According to PBE+D3, AlBP2 in P3m1 has an E_f of -0.24 eV/atom.

According to PET-MAD-S 1.6 (machine-learned potential), NaMgP in P6_3mc ((0001) in-plane biaxial strain of +0.75%) has an E_strained − E_unstrained of 1.088 meV/atom and an average in-plane stress (σxx + σyy)/2 (tensile > 0) of 0.918 GPa.

At the optB88-vdW level, In2GaAlO6 in Cm (+6.75% shear strain between [100] and [010]) (remark: doubtful) shows a directional harmonic mean hole mass ⟨1/mh*⟩⁻¹ of 2.561 m_0.

According to GGA-PBE, ordered Ta0.5Nb0.5Te4 in P422 has a VRH shear modulus G of 19.57 GPa, an E_VRH of 48.90 GPa, an elastic constant C11 of 69.02 GPa, an elastic constant C12 of 16.57 GPa, an elastic constant C13 of 8.87 GPa and an elastic constant C33 of 86.58 GPa.

According to GGA-PBEsol, NbCoCu in Imma (+2.4% [001] uniaxial strain, lateral dimensions fixed) has a calculated band-gap energy of 0.00 eV.

According to GGA-PBEsol, B2NP in P-4m2 (remark: doubtful: the gap is so narrow that the bands may be inverted) has a directional harmonic mean hole mass ⟨1/mh*⟩⁻¹ of 0.243 m_0.

Experimentally, InF3 (R-3c) has a density of 4.39 g/cm³ (hexagonal, 298 K) and a = 5.419, c = 14.43 Å (VF3 type). According to GGA-PBE, InF3 in R-3c has a ρ_calc of 4.343 g/cc, an average nearest-neighbour interatomic distance of 2.103 angstrom, an a of 5.589 angstrom, a unit-cell parameter c of 14.57 angstrom and a mean In-site bond distance (CN = 6) of 2.103 angstrom.

In experiments on In0.8Al0.2P (P63mc), the band gap is 1.8 eV (nanostructure, 300 K, broad cathodoluminescence peak assigned to the shell). At the HSE06@PBE level, ordered In0.8Al0.2P in Imm2 (at p = 8 GPa) shows a calculated Eg^dir of 2.144 eV.

According to HSE, YGa2AlN4 in R3m has a calculated Eg^dir of 2.531 eV.

At the optB88-vdW level, a 2D slab of ZrTiSn2S8 (biaxial in-plane strain ε = +4%) shows an EA of 6.75 eV.

According to r²SCAN, Sr2F3Cl in R3m (remark: doubtful: it includes the strain energy of another functional's geometry) has an E_f of -3.84 eV/atom.

According to GFN1-xTB (tight binding), GeSi7 in I-42m (-1.5% biaxial strain in the (001) plane, other dimensions held) has a calculated Eg^dir of 0.477 eV.

According to r²SCAN, Ga3AlB2N6 in Cm (at p = 5 GPa) has an a of 11.04 angstrom, a lattice constant b of 2.959 angstrom, a unit-cell parameter c of 6.960 angstrom, a ρ_calc of 5.170 g/cc, an average nearest-neighbour interatomic distance of 1.690 angstrom and a minimum distance from Al to its nearest neighbors of 1.776 angstrom.

At the PBE+D3(BJ) level, ReSSe in P3m1 shows an atomic volume of 17.9 Å³/atom.

According to GGA-PBEsol, anti-K2NiF4-type Ca4P2O (+1.12% shear deformation between [001] and [110]) has a calculated band-gap energy of 1.13 eV.

According to PET-OMat-S (machine-learned potential), InGaPAs in Pmm2 has a lowest zone-centre optic mode frequency (negative when imaginary) of 68.68 cm-1.

At the GGA-PBE level, AuBiSe2 in P3m1 shows an electronic DOS in a window of about ±0.2 eV centered on the Fermi energy of 0.256 states/eV per atom and an avg. Fermi velocity vF of 4.373 10⁵ m/s.

According to GGA-PBEsol, HfZrSi2Se8 in I-4m2 has a me* of 0.21 m_0.

At the GGA-PBEsol level, Ga2AlSb3 in P3m1 shows an E_f of -0.13 eV/atom.

According to DFT-LDA, RbO in Immm has a me* of 0.59 m_0.

At the DFT-LDA level, AlB3N4 in Imm2 (at p = 3 GPa) shows a calculated Eg^dir of 2.564 eV.

According to HSE, MgLaScO4 in I4mm has a calculated Eg^dir of 4.501 eV.

According to GGA-PBE, Gd2In in P6_3/mmc has a magnetic moment of 5.00 μB per atom.

According to GGA-PBE, RbLiH2O2 in Pm (remark: doubtful: it includes the strain energy of another functional's geometry) has an E_f of -1.34 eV/atom.